crystal & space group & system & method & result & experimental value \\
\hline
Pt$_2$CoFe & P4/mmm, #123 & - & GGA-PBE & highest magnetic moment on any atom 3.09 μ_B; magnetization 1.18 T; absolute spin polarisation at the Fermi level 45 %; energy of the lowest non-ferromagnetic order relative to the ferromagnetic state 9 meV per magnetic atom & - \\
hexagonal Co1 Na6 O4 & P6$_{3}$mc, hexagonal & - & r2SCAN meta-GGA & net magnetic moment μ 0.00 μB per atom & - \\
hexagonal GaNiMn & - & - & r2SCAN meta-GGA & volume 13.0 Å3/atom & - \\
UNa$_3$F$_8$ & I4/mmm, #139 & - & r2SCAN meta-GGA & volume 13.1 Å3/atom & - \\
monoclinic Ba1 H4 Pt1 & C2/c, monoclinic & - & GW (G0W0@HSE06) & theoretical band gap 4.70 eV & - \\
LaCrSbO6 & C2/c & - & r²SCAN+U & ΔE$_f$ -2.47 eV/atom & - \\
LaMnFeSi2 & I-4m2 & - & r2SCAN meta-GGA & ΔE$_f$ -0.55 eV/atom & - \\
rhenium oxytrichloride & P2$_1$/c, #14 & - & r²SCAN+rVV10 & density 4.63 g/cm³; energy relative to competing phases 110 meV atom⁻¹; atomization energy per atom 3.99 eV/atom & - \\
LiZrRhSn & F-43m & - & r2SCAN meta-GGA & net magnetic moment μ 0.00 μB per atom & - \\
BaPdC2 & P4/nmm & - & r2SCAN meta-GGA & net magnetic moment μ 0.00 μB per atom & - \\
AgCsH$_2$ & I4/mcm, #140 & - & AFQMC on cohesion (against r²SCAN) & cohesive energy correction ΔE$_{coh}$ from AFQMC -0.01 eV/atom & - \\
Ca$_2$AsI & R$\bar{3}$m, #166 & - & GGA-PBE & net magnetic moment μ 0.00 μB per atom & - \\
Pd(BF4)F3 & P2/c & - & r2SCAN meta-GGA & net magnetic moment μ 0.00 μB per atom & - \\
Co$_2$Fe$_2$B$_3$P & P2$_1$/m, #11 & - & r2SCAN meta-GGA & density 7.01 g/cm³; energy relative to competing phases 107 meV atom⁻¹; atomization energy per atom 5.32 eV/atom; density of states at the Fermi level 0.36 per eV per atom & - \\
CrSO$_5$H & C2/c, #15 & - & r2SCAN meta-GGA & highest magnetic moment on any atom 2.39 μ_B; magnetization 0.00 T; energy of the lowest non-ferromagnetic order relative to the ferromagnetic state -19 meV per magnetic atom & - \\
LaReO$_8$S & I$\bar{4}$m2, #119 & temperature: 1200 & PET-MAD corrected by r²SCAN, by classical dynamics at 300 K & α$_L$(300 K) from MD with a DFT-corrected MLIP 0.3 ×10⁻⁶ K⁻¹ & - \\
europium diiodide & Pnma, #62 & - & r2SCAN meta-GGA & volume 42.3 Å3/atom & volume = 41.82 Å³/atom (293 K, diffraction) \\
Ni$_7$O$_8$ & Fm$\bar{3}$m, #225 & - & r²SCAN+U+rVV10 & highest magnetic moment on any atom 1.66 μ_B; magnetization 0.00 T; energy of the lowest non-ferromagnetic order relative to the ferromagnetic state -110 meV per magnetic atom & - \\
CdTiTeO6 & P312 & - & r2SCAN meta-GGA & density 5.75 g/cm³; atomization energy per atom 4.70 eV/atom & - \\
VNaN$_2$ & Pna2$_1$, #33 & - & r2SCAN meta-GGA & volume 13.5 Å3/atom & - \\
molybdenum tetrachloride & Cmmm, #65 & - & r²SCAN+rVV10 & volume 24.1 Å3/atom & - \\
Rh$_3$FeO$_6$ & R3, #146 & - & r²SCAN+U & density 7.28 g/cm³; energy relative to competing phases 23 meV atom⁻¹ & - \\
indium(III) antimonide & Pmma, #51 & - & r2SCAN meta-GGA & net magnetic moment μ 0.00 μB per atom & - \\
NbXeBr5 & P-1 & - & r²SCAN+rVV10 & net magnetic moment μ 0.00 μB per atom & - \\